DFT results

Within AM05, Cu₆NbTi (Pmm2) is found to have an enthalpy of formation of -0.02 eV per atom.
Within PET-MAD-S 1.6 (machine-learned potential), Ba2NbSnO6 (P4/mmm) (-2.25% biaxial strain in the (001) plane) is found to have an energy relative to the unstrained structure of 15.20 meV/atom and a mean in-plane stress σ∥ (positive = tensile) of -8.127 GPa.
PSe₃Sn (P2₁/c) (-3% uniaxial deformation along [100]) was studied in PBE (remark: doubtful), where its harmonic average of the effective mass of holes over crystal directions equals 0.864 mₑ.
AlC₂V (P6₃mc) was studied in PBE0, where its theoretical min. direct gap equals 2.137 eV.
BaSr2Ti3O9 (P-3m1) (+2% biaxial strain in the (11-20) plane) was studied in rigid-ion Morse (force field), where its energy relative to the unstrained structure equals 10.30 meV/atom and its mean in-plane stress σ∥ (positive = tensile) equals 6.489 GPa.
As measured, FePt (P4/mmm) has an ordered moment of 2.8 μB (for Fe, by neutron diffraction, on a bulk sample). fct FePt (+1% (001) biaxial strain) was studied in LDA, where its density of states N(E) averaged over approximately EF ± 0.2 eV equals 0.706 states/eV per atom, its average Fermi velocity equals 4.694 10⁵ m/s, its electron spin polarization in an energy window around EF equals -23.24 %, its highest spin magnetic moment among all atomic sites equals 2.702 μ_B, its energy relative to the unstrained structure equals 2.763 meV/atom and its mean in-plane stress σ∥ (positive = tensile) equals 3.543 GPa.
In experiments on Mg0.5Zn0.5O (alloy, P63mc), the band gap is 4.5 eV (film). Within PBE, ordered Mg₀.₅Zn₀.₅O (Cm) (-3% uniaxial deformation along [100]) is found to have a theoretical min. direct gap of 1.977 eV.
Within PBEsol, AlSe₄Ta₄Te₄ (F-43m) (remark: doubtful) is found to have a density of states N(E) averaged over approximately EF ± 0.4 eV of 0.410 states/eV per atom.
Within r²SCAN, B₂Na₄O₅ (C2/c) is found to have a theoretical band gap of 4.28 eV.
ordered Hf₀.₅Zr₀.₅O₂ (P2₁) ((010) plane strained biaxially by +3%, remaining dimensions unchanged) was studied in PBEsol, where its average distance from each atom to its closest neighbor equals 2.076 angstrom, its shortest Zr–neighbor distance in the first coordination shell equals 2.066 angstrom and its largest Zr–ligand distance in the first coordination shell equals 2.397 angstrom.
When RuSi (phase not stated) is measured, the formation enthalpy is -67 kJ/mol, or -0.347 eV/atom (298 K). RuSi (Pnma) was studied in PBE, where its enthalpy of formation equals -0.55 eV per atom.
Within PBEsol, CoRuSi₄ (R-3m) (20 GPa) is found to have a volumetric strain of -8.396 %.
Al7N2P3As2 (Imm2) was studied in GFN1-xTB (tight binding), where its cell volume per atom equals 18.5 Å³ per atom.
Within PBE, CrCuKN₂ (P-4m2) is found to have a cell volume per atom of 15.5 Å³ per atom.
Within r2SCAN+rVV10, Al3B4N7 (Cm) is found to have a harmonic average of the effective mass of holes over crystal directions of 1.297 mₑ.
Within GFN1-xTB (tight binding), AlGaInP₃ (P3m1) (-3% (0001) biaxial strain) is found to have an energy relative to the unstrained structure of 19.58 meV/atom and a mean in-plane stress σ∥ (positive = tensile) of -4.669 GPa.
Within PBE, AlGaO₆Se (P-42₁m) is found to have a harmonic average of the effective mass of holes over crystal directions of 1.509 mₑ, a Hill-averaged shear modulus GH of 112.4 GPa, an isotropic Young's modulus in the Voigt–Reuss–Hill (VRH) scheme of 281.2 GPa, an elastic tensor component C11 of 252.3 GPa and an elastic tensor component C12 of 139.9 GPa.
Within PBEsol, Fe6CoPt (P4/mmm) (+1.6% biaxial strain in the (100) plane, other dimensions held) is found to have a theoretical band gap of 0.00 eV.
Within PBEsol, BiSbTe₃ (P2/m) (remark: doubtful: the gap is so narrow that the bands may be crossed or inverted) is found to have a theoretical band gap of 0.11 eV.
In experiments on AgBiS2 (P-3m1), the volume is 22.79 Å³/atom (diffraction). Within PBEsol, AgBiS₂ (P4/mmm) is found to have a cell volume per atom of 21.4 Å³ per atom.
Al₂LuS₆Sc (P2₁/c) was studied in rVV10, where its conduction-band effective mass equals 1.36 mₑ.
Within PET-MAD-S 1.6 (machine-learned potential), SnGeO4 (Cmmm) (+1.5% uniaxial strain along [100]) is found to have a minimum optical phonon frequency ω_min at the Γ point (imaginary modes negative) of 136.8 cm-1.
As measured, GeO4Zr (I41/a) has a volume of 10.41 Å³/atom (diffraction). GeO₄Zr (I-4m2) was studied in PET-OMAD-S (machine-learned potential), where its cell volume per atom equals 12.4 Å³ per atom.
Within rigid-ion Morse (force field), ordered Ba₀.₅Sr₀.₅TiO₃ (P4mm) (+3% (001) biaxial strain) is found to have a cell volume per atom of 12.8 Å³ per atom.
B2 MgSc (at the lattice parameters of MgLu) was studied in LDA, where its density of states N(E) averaged over approximately EF ± 0.2 eV equals 1.307 states/eV per atom and its average Fermi velocity equals 3.040 10⁵ m/s.
In the lab, AsLi3 (P63/mmc) shows a refractive index of 2.28 (at 589 nm, only one index listed). Within PBE, AsLi₃ (P6₃/mmc) is found to have a minimum optical phonon frequency ω_min at the Γ point (imaginary modes negative) of 80.16 cm-1, an average ε∞ of 7.554 and an orientationally averaged refractive index in the long-wavelength limit of 2.748.
NbTi (Cmmm) was studied in MACE-MPA-0 (machine-learned potential), where its cell volume per atom equals 17.6 Å³ per atom.
FeLa₂O₆Sc (P4/mmm) (3 GPa) was studied in PBEsol, where its density of states N(E) averaged over approximately EF ± 0.2 eV equals 0.382 states/eV per atom and its electron spin polarization in an energy window around EF equals -78.17 %.
Within PBE+D3(BJ), BiCl₄Cu (C2/m) is found to have a cell volume per atom of 25.3 Å³ per atom.
Within LDA, Si₂Th₃ (P4/mbm) (at the lattice parameters of Th₃Ge₂) is found to have a density of states N(E) averaged over approximately EF ± 0.2 eV of 0.872 states/eV per atom.
Within PBE, ordered Hf₀.₅Zr₀.₅AsP (Pm) (-1.2% uniaxial deformation along [100]) is found to have an a of 6.597 angstrom, a lattice constant b of 3.624 angstrom, a c-axis lattice parameter of 8.946 angstrom, a ρ_calc of 7.478 g cm⁻³, an average distance from each atom to its closest neighbor of 2.644 angstrom and a shortest As–neighbor distance in the first coordination shell of 2.561 angstrom.
ReS₂Se₂W (P-6m2) was studied in LDA, where its enthalpy of formation equals -0.53 eV per atom.